Computed values

* ScGdSi₄ (I4̄m2), at the lattice parameters of GdYSi₄: r2SCAN net magnetic moment 1.2 μB/atom
* HgTe (P6₄22): LDA (remark: without LO-TO splitting) highest zone-center phonon frequency 157 cm-1; vs experimental value: HgTe (zinc blende, F-43m): highest zone-centre phonon = 116 cm⁻¹ (film, 1.5 K, resonant Raman scattering)
* ordered CdSe₀.₅Te₀.₅ (P4̄m2): LDA volume 30 Å³/atom
* α-Zn₃P₂, [110] axis strained uniaxially by -3%: MACE-MPA-0+D3(BJ) (machine-learned potential) energy relative to the unstrained cell 2.804 meV/atom, uniaxial stress, positive in tension -1.601 GPa
* ordered Ge₀.₅Sn₀.₅O₂ (P6₃mc), at the lattice parameters of GeTiO₄: HSEsol calculated smallest direct gap 5.022 eV
* BiSbSe3, sheet: PBE calculated smallest direct gap 1.072 eV
* Ta₂O₅ (Pmmn), at 3 GPa: PBE (remark: doubtful) shortest distance from Ta to its first shell of neighbours 1.907 Å
* Al₃BN₄ (P4̄3m): PBEsol+D3 formation energy -1.5 eV/atom
* wurtzite CuI (P63mc): HSEsol calculated band gap 2.5 eV; vs experimental value: CuI (sphalerite, F-43m): band gap = 3.06 eV (298 K)
* CaLiHSiO₄ (P2₁): MACE-MPA-0+D3(BJ) (machine-learned potential) formation energy -2.7 eV/atom
* B2 FeCo (Pm3̄m): PW91 net magnetic moment 2.3 μB/atom; vs experimental value: saturation moment per atom = 2.35 μB (CsCl type (B2), atomically ordered)
* ZrTa3WC5 (Cm), +1.5% biaxial strain in the (010) plane: r2SCAN density of states within about 0.2 eV of the Fermi level 0.314 states/eV per atom
* AgCu2Sb (F-43m), at 6 GPa: r2SCAN density of states within about 0.2 eV of the Fermi level 0.276 states/eV per atom, mean Fermi velocity 6.495 10⁵ m/s
* Ga4Se3S (P3m1), +1% biaxial strain in the (0001) plane: PET-OMat-S+D3(BJ) (machine-learned potential) volume 24 Å³/atom
* W₃NbSe₈ (Pmm2), [100] axis strained uniaxially by -2%: GFN1-xTB (tight binding) density of states within about 0.4 eV of the Fermi level 0.306 states/eV per atom, energy relative to the unstrained cell 3.541 meV/atom, uniaxial stress, positive in tension -3.137 GPa
* SnSiO4 (Cmmm): HSE06@PBE calculated band gap 3.7 eV